C1 Na1 O2 (#14), +1% axial strain in the [010] direction by PBEsol (remark: without LO-TO splitting) => highest zone-center phonon 1642 cm⁻¹; vs experiment: unstrained C1 Na1 O2 (P21/c): highest zone-centre phonon = 1643 cm⁻¹ (Raman microprobe)